Computed values

DFT (PBEsol) run on orthorhombic K3AuGe4 (Pmmn) finished: calculated band-gap energy = 0.72 eV
GLLB-SC run on InAlP2 (Pmn21), (100) surface, 4.0 Å film finished: calculated band-gap energy = 3.78 eV; vs experimental value: Al0.5In0.5P (alloy, F-43m): smallest direct gap 2.61 eV (film, 6e+17 carriers per cm³, p-type cladding layer in laser structure, photoreflectance)
DFT (r2SCAN) run on tetragonal ScAu2(100) surface (I4/mmm), 5.3 Å film finished: calculated band-gap energy = 0.00 eV
DFT (PBEsol) run on covellite copper(II) sulfide(0001) surface, 13.7 Å film finished: calculated band-gap energy = 0.00 eV
DFT (PBE) run on trigonal Pb3STe2(10-10) surface (P-3m1), 15.6 Å film finished: calculated band-gap energy = 0.55 eV
HSE06@PBE run on monoclinic sodium antimonite (NaSbO2) (C2/c), (001)-oriented surface, 10.9 Å film finished: calculated band-gap energy = 2.65 eV
DFT (PBEsol) run on tetragonal LaCu2Sn2(100) surface (P4/nmm), 8.9 Å film finished: calculated band-gap energy = 0.00 eV
LAK run on rhombohedral YInAl2O6 (R32) finished: calculated band-gap energy = 3.12 eV
HSE06@PBE run on silica (SiO2), (0001)-cut slab, about 7 Å thick, with Se for the outermost O finished: calculated band-gap energy = 3.53 eV
DFT (r2SCAN) run on trigonal KRbHg7 (P3m1) finished: calculated band-gap energy = 0.00 eV
HSE06@PBE run on 3R-MoS2 (R3m), sheet, 2 layers finished: calculated band-gap energy = 1.76 eV
DFT (r2SCAN) run on chalcopyrite silver aluminum sulfide(110) surface (I-42d), 9.9 Å film finished: calculated band-gap energy = 2.46 eV; vs experimental value: bulk AgAlS2 (I-42d): band gap 3.13 eV (single crystal, room-temperature gap)
hybrid DFT (HSE06) run on cubic Na3LiH4 (Pm-3m) finished: calculated band-gap energy = 4.58 eV
DFT (PBEsol) run on PdAuSn8, (010)-cut slab, about 12 Å thick (on the ordered crystal's own axes) finished: calculated band-gap energy = 0.00 eV
hybrid DFT (HSE06) run on red mercuric iodide, atomically thin sheet, 3 layers finished: calculated band-gap energy = 2.22 eV; vs experimental value: bulk HgI2 (tetragonal, P42/nmc): band gap 2.13 eV (300 K, direct)
PBE0 run on rhombohedral Sc2InAlN4 (R-3m) finished: calculated band-gap energy = 3.29 eV